DFT results

crystal, space group, system, theory, remark, result, experimental value
AgSb2GaSe5, P3m1, -, PBE+D3(BJ), -, volume 23.3 Å³/atom, -
MoSSe, P63mc, "+2.4% (0001) biaxial strain, out-of-plane dimension fixed", GFN1-xTB (tight binding), doubtful: it relaxed to a cell whose proportions differ from the given one's by over 8%, energy difference ΔE with respect to the unstrained lattice 11.28 meV atom⁻¹; ⟨σ∥⟩ (tension positive) 3.804 GPa, -
SmLaRh2Ni2, Imm2, -, PBEsol, -, calculated band gap Eg 0.00 eV, -
Ba2MgTe3, P-6, -, PBEsol, -, volume 49.9 Å³/atom, -
ErZn5, P6/mmm, under uniaxial strain of -1% in the [0001] direction, PBE, "doubtful: the cells may be in different spin or electronic states, so their differences needn't come from the stated change", lattice parameter along the a axis 5.353 Å; ρ 7.886 g cm⁻³; ⟨dNN⟩ 2.686 Å; shortest Er nearest-neighbour distance 3.091 Å; maximum distance from Er to its first-shell neighbors 3.400 Å; mean transverse normal strain 0.170 %, "unstrained ErZn5 (P6/mmm): a = 5.388, c = 4.185 Å (diffraction)"
Ba2TiSnO6, P4/mmm, "+2% biaxial strain in the (110) plane, other dimensions held", r2SCAN, doubtful, hole effective mass mh* harmonically averaged over directions 1.221 m0, -
LuSc3Ga2Al2O12, R3, -, PBE, -, minimum optical phonon frequency ω_min at the Γ point (imaginary modes negative) 115.0 cm⁻¹, -
B1 HfC, -, -, r2SCAN, -, bulk modulus 253 GPa, "bulk modulus 242 GPa (B1 NaCl, 298 K)"
In6Sb5Bi, P-4m2, -, PBE, -, formation energy -0.10 eV per atom, -
Ga2AlB3N6, Amm2, -, HSE06@PBE, -, calculated minimum direct energy gap 3.530 eV, -
IrCoAl4, Cmmm, under uniaxial strain of -0.75% in the [100] direction, MACE-MPA-0 (machine-learned potential), -, energy difference ΔE with respect to the unstrained lattice 0.893 meV atom⁻¹; tension-positive uniaxial stress -2.375 GPa, -
cubic LaCoO3, -, -, PW91, -, calculated band gap Eg 0.00 eV, "LaCoO3 (R-3c): band gap 0.3 eV (at an unstated temperature, by optical conductivity)"